Computed values

wurtzite Si0.5Ge0.5, -3.6% uniaxial strain along [0001] by r2SCAN => energy relative to the unstrained structure 18.19 meV/atom, uniaxial stress σ (positive in tension) -7.740 GPa
lanthanum hexaboride (space group Pm-3m, #221), at 4 GPa by rSCAN => density of electronic states g(E) within roughly 0.2 eV on either side of the Fermi level 0.121 states/eV per atom
ordered Ge0.5Sn0.5O2 (space group P2_1/c, #14) by r2SCAN => minimum optical phonon frequency ω_min at the Γ point (imaginary modes negative) 138.1 cm^-1
RbAlSiO4 (space group P6_3, #173) by SevenNet-l3i5 (machine-learned potential) => elastic modulus C44 33.95 GPa, Voigt-Reuss-Hill Poisson ratio ν_VRH 0.237, polycrystalline longitudinal sound velocity 6.072 km/s, transverse wave speed c_T in a polycrystalline solid 3.566 km/s, Debye temperature derived from elastic moduli 470.3 K
natrite (sodium carbonate), +3.6% biaxial strain in the (100) plane by revPBE+D3(BJ) => reciprocal of the direction-averaged inverse hole effective mass 3.040 m0, energy relative to the unstrained structure 9.246 meV/atom, mean biaxial stress (tension positive) 3.372 GPa
SmMn6Ge6 (space group P6/mmm, #191) by PBE => formation enthalpy -0.29 eV atom⁻¹
NbTiS4, sheet by RPBE => magnetic moment 0.16 μ_B/atom
TaWCN (space group P3m1, #156) by PBE (remark: doubtful) => mean Fermi velocity ⟨v_F⟩ 4.267 10⁵ m/s
Cr3Fe2B (space group P4_132, #213) by PBE => formation enthalpy 0.09 eV atom⁻¹
Hf3SnS8 (space group P-4m2, #115) by HSE06 => calculated minimum direct band gap 0.224 eV
aluminum sulfide (space group R-3, #148), on the lattice of Cr2S3 by PBE => calculated E_g 1.86 eV; vs measured: unstrained Al2S3 (P61): band gap = 4.1 eV
BeY2As2Te (space group P-6m2), on the lattice of BeLa2As2Te by HSE06 => calculated minimum direct band gap 2.233 eV
Ga3As2Sb (space group I-4m2) by PBE+D4 => formation enthalpy -0.20 eV atom⁻¹
germanium telluride, 2D sheet by PBEsol => minimum optical phonon frequency ω_min at the Γ point (imaginary modes negative) 55.50 cm^-1
39R-silicon carbide (space group R3m, #160), +1.5% biaxial strain in the (11-20) plane by EDIP (force field) => average volume per atom 10.6 A^3/atom; vs measured: unstrained SiC (P3m1): volume = 10.34 Å³/atom (diffraction)
NbW2Mo (space group Pmmm), -1% biaxial strain in the (001) plane by PW91 => density of electronic states g(E) within roughly 0.2 eV on either side of the Fermi level 0.440 states/eV per atom, mean Fermi velocity ⟨v_F⟩ 7.455 10⁵ m/s